First-principles data

Formula & Space group & System & Method & Remark & Result & measured \\
\hline
3R-molybdenum diselenide & R3m, rhombohedral & +1% axial strain in the [0001] direction & rev-vdW-DF2 & - & calculated minimum direct band gap 1.494 eV & unstrained MoSe2 (P63/mmc): smallest direct gap = 1.54 eV (spectroscopic ellipsometry) \\
La$_2$O$_3$ (lanthanum oxide) & P-3m1, trigonal & at the lattice parameters of Pu$_2$O$_3$ & DFT-r2SCAN & - & calculated minimum direct band gap 4.312 eV & La2O3 (C-form, Ia-3): optical gap = 5.6 eV (film, onset of strong absorption, UV absorption edge) \\
2H-lead iodide & - & - & HSE06@PBE & - & calculated minimum direct band gap 2.858 eV & band gap = 2.32 eV (hexagonal, 298 K) \\
ScCuSe$_2$ & P3m1, trigonal & - & DD-RSH-CAM & - & calculated minimum direct band gap 2.470 eV & - \\
KIBr & Cm, monoclinic & - & DFT-HSE06 & - & calculated minimum direct band gap 1.903 eV & - \\
GaSc$_3$O$_6$ & R3, rhombohedral & - & DFT-PBEsol & - & calculated minimum direct band gap 4.386 eV & - \\
Sc$_2$MgGeN$_4$ & I-42m, tetragonal & - & DFT-HSE06 & - & calculated minimum direct band gap 4.369 eV & - \\
cubic calcium scandium tantalum oxide Ca$_{2}$ScTaO$_{6}$ & Fm$\bar{3}$m & - & GW (G0W0 from r2SCAN) & - & calculated minimum direct band gap 5.242 eV & - \\
C$_8$H$_{14}$O$_6$Se$_2$ & P-1, triclinic & at the lattice parameters of C$_8$H$_{14}$O$_6$S$_2$ & DFT (LDA) & - & calculated minimum direct band gap 4.295 eV & - \\
BeTe (beryllium telluride) & F-43m, cubic & under biaxial strain of +0.8% in the (111) plane & LDA+SOC & - & calculated minimum direct band gap 3.166 eV & unstrained BeTe (F-43m): smallest direct gap = 4.1 eV (298 K) \\
Ba2Ga2O5 & Ima2 & on the lattice of Ba2In2O5 & DFT (LDA) & - & calculated minimum direct band gap 0.351 eV & - \\
InSc$_5$N$_6$ & P4/mmm, tetragonal & under biaxial strain of -1% in the (001) plane & HSEsol & - & calculated minimum direct band gap 1.067 eV & - \\
LaTeF & P4/nmm, tetragonal & at the lattice parameters of SmTeF & DFT-HSE06 & - & calculated minimum direct band gap 0.678 eV & - \\
AuScS$_2$ & R-3m, rhombohedral & - & DFT-HSE06 & - & calculated minimum direct band gap 2.245 eV; m$_h$* (harmonic average over directions) 0.502 m_0 & - \\
TaY$_2$N$_3$O & Immm, orthorhombic & at 5 GPa & N12-SX & - & calculated minimum direct band gap 1.290 eV & - \\
Sr3V2O8 & R-3m & +2% biaxial strain in the (10-10) plane & DD-PBE0 & - & calculated minimum direct band gap 6.423 eV & unstrained Sr3V2O8 (rhombohedral, R-3m): optical gap = 3.85 eV (fundamental absorption boundary, optical absorption) \\
CuAlS$_2$ (copper aluminum disulfide) & R3m, rhombohedral & - & DFT-HSE06 & - & calculated minimum direct band gap 0.882 eV; median optical transition energy 7.046 eV & CuAlS2 (I-42d): band gap = 3.5 eV (optical absorption and thermoreflectance) \\
SbNO2F6 & Cmmm & - & HSE06+D3(BJ) & - & calculated minimum direct band gap 5.952 eV & - \\
Cd2HgZnS4 & Pm & +1.5% biaxial strain in the (001) plane & DFT (LDA) & - & calculated minimum direct band gap 0.498 eV & - \\
BiCsS$_2$ & R3m, rhombohedral & - & evGW0@PBEsol & - & calculated minimum direct band gap 2.312 eV & BiCsS2 (β, CsSbS2 type, P21/c): band gap = 1.43 eV \\
Te$_2$Se & P6$_3$mc, hexagonal & +3% axial strain along [0001] at fixed cross-section & revM11 & - & calculated minimum direct band gap 4.531 eV & - \\
CdBa$_3$O$_4$ & Cmmm, orthorhombic & - & DFT-PBEsol & - & calculated minimum direct band gap 1.563 eV & - \\
ZnCd$_3$S$_4$ & P-43m, cubic & - & GW (G0W0 from HSE06) & - & calculated minimum direct band gap 2.718 eV & - \\
ZrSeTe & P3m1, trigonal & - & HSE06+D3(BJ) & doubtful & calculated minimum direct band gap 1.012 eV & - \\
KAuPSe3 & C2/m & +1.2% uniaxial strain along [100] & DFT-HSE06 & - & calculated minimum direct band gap 2.067 eV; E(ε) − E(0) 0.136 meV/atom; axial stress under uniaxial loading (tensile positive) 0.169 GPa & unstrained KAuPSe3 (C2/m): band gap = 1.93 eV (powder, 295 K, diffuse reflectance absorption edge) \\
Zn$_3$Cd$_3$S$_4$Se$_2$ & C2/m, monoclinic & - & DFT-PBEsol & doubtful: the gap is so narrow that the bands may be crossed or inverted & calculated minimum direct band gap 0.181 eV & - \\
Sr$_3$Pb$_3$N$_2$Bi$_2$ & P-3m1, trigonal & at 2 GPa & DFT-r2SCAN & doubtful: the gap is so narrow that the bands may be crossed or inverted & calculated minimum direct band gap 0.034 eV & - \\
RbAgHgS2 & I-4m2 & - & SCAN0 & - & calculated minimum direct band gap 1.996 eV & - \\
PbGeTeO$_6$ & P-6c2, hexagonal & - & DFT-PBEsol & - & calculated minimum direct band gap 2.425 eV & - \\
monoclinic ordered SnS$_{0.5}$Se$_{0.5}$Te & P2, No. 3 & - & DFT-r2SCAN & - & calculated minimum direct band gap 0.881 eV & - \\
GeSnS$_2$Se$_2$ & Cm, monoclinic & - & rVV10 & - & calculated minimum direct band gap 0.353 eV & - \\
AgAlSe$_2$ (silver aluminum selenide) & P-4m2, tetragonal & biaxially strained by +3% in the (001) plane, cell otherwise fixed & DFT-HSE06 & - & calculated minimum direct band gap 1.612 eV; median optical transition energy 6.434 eV; E(ε) − E(0) 16.13 meV/atom; average in-plane stress (tensile positive) 3.223 GPa & unstrained AgAlSe2 (I-42d): band gap = 2.7 eV (powder, diffuse reflectance) \\